{"compound": "NaLiNb2O6", "space_group": "R3", "method": "r2SCAN+rVV10", "remark": "doubtful: it includes the strain energy of another functional's geometry", "enthalpy of formation [eV atom⁻¹]": -2.83}
{"compound": "PdNiGe2", "space_group": "Pmn2_1", "method": "DFT-PBE", "remark": "doubtful: it includes the strain energy of another functional's geometry", "enthalpy of formation [eV atom⁻¹]": -0.33}
{"compound": "ZrMo2N3", "space_group": "Cmc21", "method": "MACE-MPA-0 (machine-learned potential)", "enthalpy of formation [eV atom⁻¹]": -0.69}
{"compound": "Cd2HgS2Se", "space_group": "P3m1", "method": "WC", "remark": "doubtful: it includes the strain energy of another functional's geometry", "enthalpy of formation [eV atom⁻¹]": -0.45}
{"compound": "SnPtS4", "space_group": "P2/m", "system": "freestanding sheet, 1-layer-thick film", "method": "PET-MAD-S 1.6+D3(BJ) (machine-learned potential)", "enthalpy of formation [eV atom⁻¹]": -0.48}
{"compound": "MoCrSi2", "space_group": "P2_1", "method": "DFT-PBE", "remark": "doubtful: it includes the strain energy of another functional's geometry", "enthalpy of formation [eV atom⁻¹]": -0.28}
{"compound": "Sb4Se3Te3", "space_group": "Pm", "system": "freestanding sheet, 1-layer-thick film", "method": "PET-MAD-S 1.6 (machine-learned potential)", "remark": "doubtful: it includes the strain energy of another functional's geometry", "enthalpy of formation [eV atom⁻¹]": -0.16}
{"compound": "Na4ZnCdS4", "space_group": "I222", "method": "DFT-PBEsol", "enthalpy of formation [eV atom⁻¹]": -0.94}
{"compound": "BaRu2P2", "space_group": "I4/mmm", "method": "DFT-r2SCAN", "remark": "doubtful: it includes the strain energy of another functional's geometry", "enthalpy of formation [eV atom⁻¹]": -1.07}
{"compound": "BiSbSeTe2", "space_group": "R3m", "method": "PBEsol+D3(BJ)+SOC", "remark": "doubtful: it includes the strain energy of another functional's geometry", "enthalpy of formation [eV atom⁻¹]": -0.20}
{"compound": "In4Al2As3Sb3", "space_group": "Cm", "method": "DFT-PBE", "enthalpy of formation [eV atom⁻¹]": -0.20}
{"compound": "InGaS2", "space_group": "R3m", "method": "PBE+D3(BJ)", "enthalpy of formation [eV atom⁻¹]": -0.64}
{"compound": "ScNb2VB4", "space_group": "Amm2", "method": "DFT-r2SCAN", "enthalpy of formation [eV atom⁻¹]": -0.70}
{"compound": "LaY", "space_group": "R3m", "method": "DFT-PBE", "enthalpy of formation [eV atom⁻¹]": 0.00}
{"compound": "YInGa4Sc2N8", "space_group": "I-4m2", "method": "DFT-PBEsol", "enthalpy of formation [eV atom⁻¹]": -0.83}
{"compound": "alpha-MoSi2", "space_group": "I4/mmm", "experiment": "formation enthalpy = -132 kJ/mol (298 K, Knudsen effusion)", "method": "DFT-PBEsol", "enthalpy of formation [eV atom⁻¹]": -0.60}